Calculated properties

Within DFT (r2SCAN), LuSb2O4Cl [R-3m, no. 166] is found to have an average volume per atom of 16.0 Å³/atom.
Zr2Cu [I4/mmm] was studied in r2SCAN+rVV10, where its average volume per atom equals 19.1 Å³/atom. In the lab, it shows a volume of 19.33 Å³/atom (diffraction).
Within r2SCAN+rVV10, sodium tantalate (NaTaO3) [R3m, no. 160] is found to have an average volume per atom of 12.2 Å³/atom. Experimentally, NaTaO3 (Pnma) has a volume of 12.54 Å³/atom (diffraction).
Within DFT (r2SCAN), cesium molybdate (Cs2MoO4) [Fddd, no. 70] is found to have an average volume per atom of 24.9 Å³/atom. Experimentally, Cs2MoO4 (Pnma) has a volume of 23.15 Å³/atom (diffraction).